First-principles data

| Crystal | Symmetry | Case | Theory | Remark | Electron effective mass m* [m_0] | lab value |
|---|---|---|---|---|---|---|
| Cs2Pb2AsP | R3m, no. 160 | SL with (m, n) = (2, 2) | LAK | - | 0.58 | - |
| SiGeS4 | Pc, no. 7 | SL with (m, n) = (2, 2) | HSE06 | - | 1.02 | - |
| AlInSe2 | Pmmn, no. 59 | SL with (m, n) = (2, 2) | HSE06 | doubtful | 0.15 | - |
| MgAlGaSe4 | P222, no. 16 | SL with (m, n) = (3, 3) | TM | - | 0.22 | - |
| TiGeO4 | P21, no. 4 | SL with (m, n) = (2, 2) | GLLB-SC | - | 2.81 | - |
| Ca2Sn4Se3S3 | P2/m | 1 + 1 superlattice | r2SCAN | - | 0.22 | - |
| La2AgAuO4 | P2, no. 3 | SL with (m, n) = (2, 2) | SG4 | - | 0.55 | - |
| CuAgC4N6 | C2/m, no. 12 | SL with (m, n) = (1, 1) | rev-vdW-DF2 | doubtful: it relaxed to a cell whose proportions differ from the given one's by over 8% | 0.39 | - |
| YAuO2 | P63/mmc, no. 194 | - | r2SCAN | - | 0.47 | - |
| InSeH | Pm | - | HSE06+D3 | - | 0.25 | - |
| Ca2CdZnSe2S2 | Pm, no. 6 | SL with (m, n) = (2, 2) | PBEsol | - | 0.22 | - |
| Rb2ZrI3Br3 | R-3m, no. 166 | SL with (m, n) = (2, 2) | LDA | doubtful | 0.77 | - |
| HfTiFe3As2 | R3m | 1 + 1 superlattice | PBEsol | doubtful | 2.03 | - |
| InGaP2 | P-421m, no. 113 | SL with (m, n) = (2, 2) | SCAN+rVV10 | - | 0.30 | InGaP2 (alloy, F-43m): electron mass 0.092 m_e (film, optically detected cyclotron resonance) |
| Bi2VSbO8 | I-4, no. 82 | SL with (m, n) = (1, 1) | WC | - | 1.87 | - |
| LiLa2AuO2TeS | Pmm2 | 1 + 1 superlattice | r2SCAN | doubtful | 0.34 | - |
| Rh2PtTi2Al2 | R3m, no. 160 | SL with (m, n) = (1, 1) | r2SCAN | - | 1.35 | - |
| Ge4N4SO | Cm, no. 8 | - | PBEsol | - | 0.28 | - |
| GeSi3 | I-42d, no. 122 | - | r2SCAN | doubtful | 0.27 | - |
| Ba2CPNIBr | Cm | 1 + 1 superlattice | LDA | - | 1.71 | - |
| Rb2Al2BiAsH2 | Pm, no. 6 | SL with (m, n) = (1, 1) | TASK | - | 0.23 | - |
| SrLiBiTe3 | P21/m, no. 11 | - | AM05 | - | 0.20 | - |
| Ba2AlGaSn2H2 | P3m1, no. 156 | SL with (m, n) = (1, 1) | PBEsol | - | 0.07 | - |
| Ga2Te3 | I41md, no. 109 | - | TPSS | doubtful | 0.39 | Ga2Te3 (α, cubic, F-43m): electron mass 0.39 m_e |
| AlN | - | - | PBEsol | - | 0.30 | - |
| BaCaO4 | Cmme, no. 67 | SL with (m, n) = (2, 2) | HSE06 | - | 0.67 | - |
| YLuH2ClI3 | P3m1, no. 156 | SL with (m, n) = (1, 1) | optB88-vdW | - | 1.14 | - |
| ZrSnO4 | P-421m, no. 113 | SL with (m, n) = (2, 2) | HSE06 | - | 0.63 | - |
| Zn2Cd2SeTe3 | R3m | 2 + 2 superlattice | PBEsol | - | 0.06 | - |
| RbKAuP | Ama2, no. 40 | - | PBEsol | - | 0.32 | - |
| BaMgSbH | P4/nmm, no. 129 | - | SOGGA | - | 0.42 | - |
| Al2SbAs | Cmmm, no. 65 | SL with (m, n) = (1, 1) | EV93 | doubtful | 0.22 | - |